AgPrScZn (110) [No. 99] (4.7 Å thick) was studied in DFT (PBEsol), where its WF equals 3.67 eV.
Within DFT (PBE), orthorhombic O$_{3}$RuSr (100) (5.5 Å thick) is found to have a WF of 4.32 eV. When O3RuSr (Pnma) is measured, the work function is 4.95 eV.
Within LAK, O-site N (site 1 of 4) in Ca$_{2}$MoO$_{8}$W [No. 5] (N doping level: 12.5%) is found to have a total magnetization of the cell of 1 Bohr magnetons and a highest spin moment of any atom of 0.552 Bohr magnetons.
Within DFT (PBE), LaNaO$_{12}$Sr$_{2}$Ti$_{4}$ [No. 111] is found to have an a-axis lattice constant of 5.515 Å and a c lattice constant of 7.883 Å.
B2 AlIr was studied in DFT (PBEsol), where its average volume per atom equals 13.4 Å^3/atom.
CrGeMoSi (001) [No. 4] (4.8 Å thick) was studied in DFT (PBE), where its mean nearest-neighbor separation equals 2.437 Å, its film thickness measured between the outermost atomic centers equals 3.041 Å and its shortest nearest-neighbor distance equals 2.399 Å.
Within DFT (PBEsol), GeSiTi [No. 43] is found to have an average volume per atom of 14.6 Å^3/atom.
Within HSE06+D3(BJ), Ga-site Sn (site 2 of 3) in AlGa$_{3}$S$_{6}$ [No. 146] (1/9 substitution) (remark: doubtful) is found to have a theoretical largest energy gap near the Fermi level of 1.388 eV, a total magnetization of the cell of 0.498 Bohr magnetons and a highest spin moment of any atom of 0.142 Bohr magnetons.
Within DFT (PBE), As$_{2}$GaIn$_{2}$P (100) [No. 119] (4.2 Å thick) is found to have a VBM depth below vacuum of 5.13 eV.
MgO (110) (8.8 Å thick) was studied in DFT-LDA, where its mean nearest-neighbor separation equals 2.015 Å, its film thickness measured between the outermost atomic centers equals 7.272 Å and its shortest nearest-neighbor distance equals 1.987 Å.
Within DFT (PBE), Al-site Cd (site 3 of 3) in Al$_{3}$Zr [No. 12] (1/24 substitution) is found to have an a-axis lattice constant of 5.710 Å, a lattice parameter b of 5.711 Å, a c lattice constant of 9.128 Å, a doped-site bond distance d$_{avg}$, averaged over the 12 nearest neighbours of 2.960 Å and a relative change in volume per atom of 1.161 %.
The (110) surface of cubic BAs [F-43m] (11.8 Å film) was studied in LAK (remark: doubtful: it includes the strain energy of another functional's geometry), where its surface energy γ equals 1.60 J/m^2.
Within HSE06@PBE, GaP is found to have a theoretical largest energy gap near the Fermi level of 2.227 eV and a theoretical energy of the lowest unoccupied state relative to the highest occupied state of 2.227 eV. Experiment gives it a band gap of 2.26 eV (cubic, 300 K).
Within PBE+D3(BJ), a (11$\bar{2}$0) surface slab of AlBiGaSb (thickness: approx. 9 Å, indexing: ordered cell) is found to have a VBM depth below vacuum of 4.44 eV.
The (110) surface of α-SnS [Pnma] (3.8 Å film) was studied in MS2, where its VBM depth below vacuum equals 5.30 eV. Experimentally, SnS (Pnma) has an ionisation energy of 4.71 eV (single crystal, 300 K, XPS).
geikielite (MgO$_{3}$Ti) was studied in r2SCAN meta-GGA, where its average volume per atom equals 10.2 Å^3/atom. In the lab, it shows a volume of 10.26 Å³/atom (diffraction).